Calculated properties

compound; space group; case; measured; method; V/N [Å³ per atom]
Fr3RbAg4; Pmmm; -; -; PET-MAD-S 1.6 (machine-learned potential); 44.0
2H-NbSe₂; -; -; volume = 21.44 Å³/atom (diffraction); GFN1-xTB (tight binding); 17.8
tetragonal Ge₂NiRuSm; I4̄m2; at 1.5 GPa; -; DFT-PBEsol; 16.8
tetragonal Ga₂LaPt₂; P4/nmm; -; -; DFT-HSE06; 19.4